Computed values

When zirconium orthogermanate (I41/a, #88) is calculated with HSE06, with r2SCAN's spin-orbit correction, the theoretical photodiode band gap is 5.77 eV.
We ran Boltzmann equation in the hybrid HSE06 on orthorhombic Y2TiO5 (Pnma) and found that its proportion of lattice thermal conductivity due to interband phonon tunnelling at 300 K (Boltzmann transport, HSE06) is 8.22 %, its κ_ph anisotropy ratio (max/min, 300 K, HSE06-BTE) is 1.69, its smallest principal value of the HSE06 BTE lattice thermal conductivity tensor at 300 K is 5.77 W/m·K, its HSE06-BTE average phonon linewidth normalized by frequency at 300 K is 2.11 %, its average lattice thermal conductivity at 300 K from the Boltzmann transport equation (HSE06) is 7.26 W/m·K and its κ_l,avg (HSE06, T = 300 K, grain size 20 nm) is 2.9 W/m·K.
We ran HSE06 hybrid DFT on lead gallium oxide (PbGa2O4) (Ama2, #40) and found that its theoretical band gap E_g is 4.84 eV.
When LiSc2Mg8 (C2/m) is calculated with r2SCAN meta-GGA, the theoretical band gap E_g is 0.00 eV.
When wolframite-type manganese(II) molybdate is calculated with Slack's formula on r2SCAN+U's elastic constants, the phonon thermal conductivity at T = 300 K (Slack model) is 2.06 W/m·K.
Experiment gives BaSnO3 (Pm-3m) a thermal conductivity of 9.7 W/(m K) (polycrystal, 95% dense, 295 K, from thermal diffusivity and heat capacity). We ran Boltzmann equation in the hybrid HSE06 on cubic BaSnO3 (Pm-3m) (temperature: 300) and found that its average lattice thermal conductivity at 300 K from the Boltzmann transport equation (HSE06) is 7.95 W/m·K, its smallest principal value of the HSE06 BTE lattice thermal conductivity tensor at 300 K is 7.95 W/m·K, its κ_ph anisotropy ratio (max/min, 300 K, HSE06-BTE) is 1.00, its HSE06-BTE average phonon linewidth normalized by frequency at 300 K is 2.40 % and its proportion of lattice thermal conductivity due to interband phonon tunnelling at 300 K (Boltzmann transport, HSE06) is 4.00 %.
We ran r2SCAN meta-GGA on the (11-26) surface of paraelectric LiNbO3 (R-3c) (remark: perhaps lowered by a distortion) and found that its surface energy γ is 1.06 J m⁻².
When the (20-21) face of gallium zirconium nitride (GaZr3N2) (P63/mmc, #194) is calculated with r2SCAN meta-GGA, the surface energy γ is 1.73 J m⁻².
We ran r2SCAN+rVV10 on holmium selenide (HoSe2) (P4/nmm, #129) and found that its formation energy from the elements is -1.82 eV per atom.
We ran r2SCAN+rVV10 on Sr(SH)I(001) surface (Pnma, #62) and found that its ionisation energy is 6.25 eV.
We ran Boltzmann equation in r2SCAN+rVV10 on AgCu2AsTe4 (I-4, #82) (temperature: 300) (remark: without scattering by electrons; metallic, and in good metals electrons carry most of the heat; the lattice part leaves out scattering by electrons, so may be too high) and found that its r2SCAN BTE lattice thermal conductivity at 300 K, averaged over x, y and z is 2.10 W/m·K, its r2SCAN BTE phonon thermal conductivity κ_ph in the direction of poorest heat conduction at 300 K is 1.84 W/m·K and its κ_L anisotropy (max/min) at 300 K from the r²SCAN phonon BTE is 1.21.
When the (110) face of strontium zirconium oxide (Sr3Zr2O7) (I4/mmm, #139) is calculated with r2SCAN meta-GGA, the surface energy γ is 1.03 J m⁻².
When CuGeAsS (R3m, #160) (temperature: 300) is calculated with HSE06 hybrid DFT, the largest eigenvalue of the κ_l tensor at 300 K (HSE06 + BTE) is 12.99 W/m·K, the mean phonon thermal conductivity κ_ph at 300 K for isotopically pure material (Boltzmann transport, HSE06) is 11.97 W/m·K, the four-phonon scattering rate normalized to the total rate for heat-carrying phonons at 300 K (BTE at the HSE06 level) is 15.1 %, the phonon mean free path at 50% cumulative lattice thermal conductivity at 300 K (BTE, HSE06) is 154.9 nm, the a-axis lattice thermal conductivity at 300 K (BTE, HSE06) is 12.99 W/m·K and the κ_L along b at 300 K (BTE, HSE06) is 12.99 W/m·K.
We ran r2SCAN+rVV10 on NaSn3Se4 (I4/mmm) and found that its net magnetization is 0.00 μB/atom.
We ran derived from AMSET without the carriers' screening of phonons (r2SCAN's bands fitted to HSE06's, with spin-orbit coupling), and from the phonons' Boltzmann equation (r2SCAN+rVV10) on ordered Mg0.5Cd0.5Se (Pna21, #33) (temperature: 300) and found that its figure of merit zT at 300 K and optimal hole doping, with κ_l from first principles is 0.0255.
We ran r2SCAN meta-GGA on gadolinium copper oxide (GdCuO2) (R-3m, #166) and found that its volume per atom is 16.0 Å³ per atom.
When LiCaSb (Pnma) is calculated with r2SCAN meta-GGA, the r2SCAN electron-phonon coupling constant λ at a doping of 0.1 electrons per atom is 0.23, the logarithmic average phonon frequency ω_log at a doping of 0.1 electrons per atom in r2SCAN is 16.7 meV, the T_c (anisotropic, r2SCAN, 0.1 e⁻/atom doping) is 0.0 K and the superconducting critical temperature T_c with 0.1 added electrons per atom in r2SCAN is 0.0 K.
When ZnSiAsP (I212121) (temperature: 300) is calculated with Boltzmann equation in the hybrid HSE06, the average lattice thermal conductivity at 300 K from the Boltzmann transport equation (HSE06) is 19.72 W/m·K, the smallest principal value of the HSE06 BTE lattice thermal conductivity tensor at 300 K is 19.12 W/m·K, the κ_ph anisotropy ratio (max/min, 300 K, HSE06-BTE) is 1.05, the HSE06-BTE average phonon linewidth normalized by frequency at 300 K is 0.72 % and the proportion of lattice thermal conductivity due to interband phonon tunnelling at 300 K (Boltzmann transport, HSE06) is 0.44 %.
When magnesium fluosilicate (R-3, #148) is calculated with r2SCAN meta-GGA, the volume per atom is 11.2 Å³ per atom.
When Ca3Ge2As4 (P21/c, #14) is calculated with r2SCAN+rVV10, the K_0 is 53 GPa.
When yttrium iron carbide (Y2FeC2) (C2/m, #12) (nonmagnetic calculation) is calculated with r2SCAN meta-GGA, the volume per atom is 15.5 Å³ per atom.
We ran optB86b-vdW on C3S2 (Cmce) and found that its volume per atom is 20.6 Å³ per atom.
When magnesium nickel oxide (Mg3Ni2O6) (C2/m, #12) is calculated with r2SCAN meta-GGA, the highest magnetic moment on any atom is 0.87 μ_B, the μ_0M is 0.00 T and the energy of the lowest non-ferromagnetic order relative to the ferromagnetic state is -4 meV per magnetic atom.
When lithium vanadium fluoride (Li2VF6) (P42/mnm, #136) is calculated with r2SCAN+U, the volume per atom is 10.3 Å³ per atom.